Simulation summary

r2SCAN+rVV10 predicts that monoclinic DySm$_{2}$Cs$_{3}$Se$_{6}$ [C2/m] has a formation energy per atom of -2.04 eV per atom.

r2SCAN+U predicts that monoclinic Cu$_{2}$Na$_{2}$B$_{12}$O$_{21}$ [C2/c] has a formation energy per atom of -2.47 eV per atom.

In experiments on Al3Zr2 (Fdd2), the formation enthalpy is -0.6177 eV/atom (orthorhombic Al3Zr2 type (oF40), 298 K, solution calorimetry in liquid Al). r²SCAN gives orthorhombic Al$_{3}$Zr$_{2}$ [Fdd2] a formation energy per atom of -0.57 eV per atom.

r²SCAN predicts that orthorhombic PtPd$_{2}$Hf [Cmcm] has a formation energy per atom of -0.97 eV per atom.

r²SCAN predicts that monoclinic BiCa$_{2}$SbO$_{6}$ [P2$_{1}$/m] has a formation energy per atom of -2.18 eV per atom.

r²SCAN gives monoclinic Ti$_{2}$HfSe$_{4}$ [C2/m] a formation energy per atom of -1.36 eV per atom.

r2SCAN+U gives orthorhombic MnLiNaCl$_{4}$ [Imma] a formation energy per atom of -1.88 eV per atom.

r²SCAN predicts that monoclinic Mn$_{2}$Ce$_{2}$C$_{3}$ [C2/m] has a formation energy per atom of -0.27 eV per atom.

r2SCAN+U gives Bi4Mn3ScO12 [C2] a formation energy per atom of -1.92 eV per atom.

r²SCAN predicts that tetragonal AuPd$_{2}$Ni [P4/mmm] has a formation energy per atom of 0.01 eV per atom.

r2SCAN+rVV10 gives rhombohedral La$_{2}$Ge$_{2}$Se [R$\bar{3}$m] a formation energy per atom of -1.40 eV per atom.

r²SCAN gives tetragonal PdNiNb$_{2}$ [P4/mmm] a formation energy per atom of -0.22 eV per atom.

r²SCAN gives NaAg(NO3)2 [C2/c] a formation energy per atom of -0.64 eV per atom.

r2SCAN+rVV10 gives Y3Sc2Sb3 [P63/mcm] a formation energy per atom of -1.09 eV per atom.

r2SCAN+rVV10 predicts that rhombohedral Y$_{8}$GeTe$_{4}$Se$_{3}$ [R$\bar{3}$m] has a formation energy per atom of -1.75 eV per atom.

r²SCAN predicts that monoclinic Zn$_{2}$Ca$_{4}$Sr [P2$_{1}$/m] has a formation energy per atom of -0.10 eV per atom.

r2SCAN+rVV10 predicts that rhombohedral Pu$_{3}$TlRb$_{3}$Se$_{8}$ [R$\bar{3}$m] has a formation energy per atom of -1.47 eV per atom.

r²SCAN predicts that ZnSnP2O7 [P-1] has a formation energy per atom of -2.08 eV per atom.

r2SCAN+U gives monoclinic MnPb$_{2}$NaF$_{11}$ [C2/m] a formation energy per atom of -2.44 eV per atom.

r2SCAN+rVV10 gives monoclinic AlTe$_{2}$ [C2/m] a formation energy per atom of -0.34 eV per atom.

r²SCAN gives triclinic GaIn$_{4}$Au$_{5}$ [P1] a formation energy per atom of -0.21 eV per atom.

r²SCAN gives orthorhombic AlPt$_{2}$PdZr$_{3}$Mg$_{2}$ [Amm2] a formation energy per atom of -0.82 eV per atom.

r²SCAN gives Ni2AuZn4 [I4/mmm] a formation energy per atom of -0.13 eV per atom.

r²SCAN predicts that tetragonal ZnAu$_{5}$Sb [P4/mmm] has a formation energy per atom of -0.02 eV per atom.

r²SCAN gives CaY3Ag2 [Pmc21] a formation energy per atom of -0.20 eV per atom.

r²SCAN gives orthorhombic Rh$_{3}$Ru$_{2}$FeSc$_{2}$B$_{2}$ [Pbam] a formation energy per atom of -0.70 eV per atom.

r2SCAN+U+rVV10 gives orthorhombic VNa$_{5}$Cl$_{8}$ [Cmmm] a formation energy per atom of -1.91 eV per atom.

r²SCAN predicts that orthorhombic Ga$_{2}$PdLu [Cmcm] has a formation energy per atom of -0.82 eV per atom.

r²SCAN gives YCu2P2 [P-3m1] a formation energy per atom of -0.84 eV per atom.

r²SCAN predicts that YVSi [P4/nmm] has a formation energy per atom of -0.63 eV per atom.

r2SCAN+rVV10 predicts that monoclinic RbH$_{2}$Cl$_{8}$ [C2/m] has a formation energy per atom of -0.70 eV per atom.

r²SCAN gives orthorhombic In$_{3}$Co$_{2}$Sc$_{3}$ [Immm] a formation energy per atom of -0.38 eV per atom.